When V substituting for W in B2 WMo in Pm-3m (1 in 16) is calculated with DFT (r2SCAN), the density of states within about 0.4 eV of the Fermi level is 0.496 states/eV per atom. When V3Mo2Rh in P4/mmm, tetragonal is calculated with DFT (r2SCAN), the density of states within about 0.4 eV of the Fermi level is 0.841 states/eV per atom. We ran DFT (r2SCAN) on the (100) facet of LaSe2 (lanthanum diselenide) in Immm, orthorhombic (8.6 Å thin film) and found that its mean distance to the nearest neighbour is 2.704 Å, its distance between the film's outermost nuclei is 6.917 Å and its shortest distance between two atoms is 2.380 Å. Experimentally, bulk CaZnOS (P63mc) has a band gap of 3.7 eV (experimental value quoted from Sambrook et al. 2007). We ran DFT (PBEsol) on the (11-20) surface of CaZnOS in P63mc (9.3 Å film) and found that its calculated smallest direct gap is 2.822 eV. When the (110) orthorhombic Ti3Sn surface (15.0 Å thin film) is calculated with HSEsol (remark: doubtful: it includes the strain energy of another functional's geometry), the surface energy is 1.8 J/m². When CrIrAl2 in Fm-3m is calculated with DFT (r2SCAN), the bulk modulus is 180 GPa. We ran DFT (PBEsol) on V_{Se}⁰ (next to 2 Nb and 1 Pd) in PdNb2S2Se4 in C2/m, monoclinic (pure-element reservoirs, 27-atom supercell) (remark: doubtful: it includes the strain energy of another functional's geometry) and found that its defect formation energy is 2.5 eV. When NiNbO4 in C2/m is calculated with DFT (PBEsol), the bulk modulus is 174 GPa. When LaRhNiSnSb in Cmme is calculated with DFT (r2SCAN), the lattice constant a is 6.264 Å, the lattice constant b is 6.265 Å and the lattice constant c is 10.53 Å. We ran DFT (PBEsol) on Mo_{Pt} in Cr3Si-type Nb3Pt (site fraction 1/8) and found that its density of states within about 0.4 eV of the Fermi level is 0.980 states/eV per atom. When ordered Cd0.2Hg0.4Zn0.4Te in C2, monoclinic is calculated with DFT (PBEsol) (remark: doubtful: the gap is so narrow that the bands may be inverted), the mean electron mass is 0.02 electron masses. We ran r2SCAN+SOC on the (100) SrIr2In2 surface in I4/mmm, tetragonal (9.0 Å thin film) and found that its work function is 4.0 eV. We ran DFT (LDA) on CdO (cadmium(II) oxide) in I4/mcm, tetragonal and found that its density of states within about 0.2 eV of the Fermi level is 0.103 states/eV per atom. We ran hybrid DFT (HSE06) on HfZrO in Cmmm, orthorhombic and found that its volume is 16 Å³ per atom. When the (100) Co2Ni3Al2 surface in C2/m, monoclinic (3.7 Å thin film) is calculated with HISS, the calculated band gap is 0.0 eV. When the (100) Sc2Ga3AlN6 surface in C2/m, monoclinic (13.6 Å thin film) is calculated with r2SCAN+SOC, the electron affinity is 2.9 eV. In experiments on Fe3Al (Fm-3m), the ordered moment is 2.14 μB (ordered bcc, for Fe, Fe site with eight Fe neighbours). We ran vdW-DF-cx on Fe3Al (triiron aluminide) in Fm-3m, cubic and found that its density of states within about 0.4 eV of the Fermi level is 0.996 states/eV per atom, its spin polarisation near the Fermi level is -36.93 % and its largest spin moment on one atom is 2.404 μB. We ran DFT (r2SCAN) on the (100) surface of HgZn2Te3 in I-4m2 (6.6 Å film) and found that its surface energy is 0.3 J/m². When Mo_{Ti} in TiNbSi2As2 in P4mm, tetragonal (site fraction 1/4) is calculated with DFT (r2SCAN), the density of states within about 0.4 eV of the Fermi level is 0.269 states/eV per atom. When MgGaAlSe2TeS in P1, triclinic is calculated with DFT (LDA), the mean electron mass is 0.21 electron masses. We ran DFT (r2SCAN) on Sn2SiS4 in Cm and found that its volume is 28 Å³ per atom. We ran hybrid DFT (HSE06) on Ir3Rh3Pt2Al8 in Fmm2, orthorhombic and found that its energy of formation is -1.2 eV per atom. We ran DFT (LDA) on wolframite InTaO4 in P2/c and found that its calculated widest gap near the Fermi level is 3.550 eV and its calculated gap between filled and empty levels is 3.550 eV. We ran hybrid DFT (HSE06) on V_{O}⁰ (site 4 of 4) in Na4TiO4 (sodium orthotitanate) in P-1, triclinic (cell size N_atoms = 36) and found that its calculated widest gap near the Fermi level is 2.928 eV and its calculated gap between filled and empty levels is 2.024 eV. When Ta_{Mo} in β-molybdenum digermanide in I4/mmm, tetragonal (site fraction 1/9) is calculated with DFT (PBEsol), the density of states within about 0.4 eV of the Fermi level is 0.289 states/eV per atom. We ran r2SCAN+D3(BJ)-ATM on Cu_{Mg} (site 2 of 2) in ordered Mg0.5Hg0.5S in Cm, monoclinic (site fraction 1/8) and found that its net spin moment of the cell is 1 μB and its largest spin moment on one atom is 0.422 μB. When Cu3NiV4O14 in P1, triclinic is calculated with DFT (r2SCAN), the elastic Debye temperature is 404.1 K. We ran MN15 on Re_{Ta} in rhombohedral double perovskite Ba2BiTaO6 (site fraction 1/4) and found that its calculated gap between filled and empty levels is 3.673 eV, its net spin moment of the cell is 2 μB and its largest spin moment on one atom is 1.718 μB. When Fe_{Ir} in Nb2Ir2GaBi in Fdd2, orthorhombic (site fraction 1/8) is calculated with DFT (PBEsol), the calculated widest gap near the Fermi level is 0.285 eV and the calculated gap between filled and empty levels is 0.000 eV. When Sn_{In} in AgZnIn in P3m1, trigonal (site fraction 1/9) is calculated with DFT (LDA), the density of states within about 0.4 eV of the Fermi level is 0.323 states/eV per atom. We ran hybrid DFT (HSE06) on Bi_{Sb} in CdInSbTe in R3m, rhombohedral (site fraction 1/7) and found that its calculated widest gap near the Fermi level is 0.564 eV and its calculated gap between filled and empty levels is 0.564 eV. We ran DFT (PBEsol) on the (10-10) PdNiGe surface in P-62m, hexagonal (5.4 Å thin film) and found that its density of states within about 0.2 eV of the Fermi level is 0.507 states/eV per atom.